Simulation summary

- YMg3Zn8 intermetallic (space group R3m, rhombohedral): r²SCAN partial DOS of Y 4d states at E_F per eV and Y atom 0.94, partial DOS of Zn 3d states at E_F per eV and Zn atom 0.008
- MgIrIn4 intermetallic (space group I4/mcm, tetragonal): r²SCAN mean Mg Bader volume 6.4 Å³, mean Ir Bader volume 26.9 Å³, mean In Bader volume 24.2 Å³
- Pd6CuAu intermetallic (space group P4/mmm, tetragonal): r²SCAN calculated band gap in the presence of spin-orbit coupling 0.00 eV
- barium mercury bismuth phosphide (Ba2HgBiP) (space group P21/m, monoclinic): r2SCAN+rVV10 principal EFG component V_zz at the Bi site -46.4 ×10²¹ V/m², bismuth electric field gradient (EFG) asymmetry parameter 0.61, absolute value of the nuclear quadrupole coupling constant of bismuth 473 MHz, highest-frequency Bi NQR line 76.4 MHz, principal EFG component V_zz at the P site 7.35 ×10²¹ V/m², phosphorus electric field gradient (EFG) asymmetry parameter 0.34
- Ba2YPaO6 (space group C2/m): r²SCAN V/N 16.7 Å³/atom
- C10H12N2NiO6S2 (space group P-1, triclinic): r2SCAN+rVV10 V/N 9.4 Å³/atom [experiment: volume = 10.11 Å³/atom (296 K, diffraction)]
- Sc4GaN2S (space group P-6m2, hexagonal): r²SCAN nearest-neighbour Sc–N distance 2.24 Å, nearest-neighbour Sc–S distance 2.60 Å, nearest-neighbour Sc–Ga distance 2.92 Å
- Na2BaNp2O7 (space group I4/mmm): r²SCAN VB1–VB2 splitting in the spin channel of the VBM 0.67 eV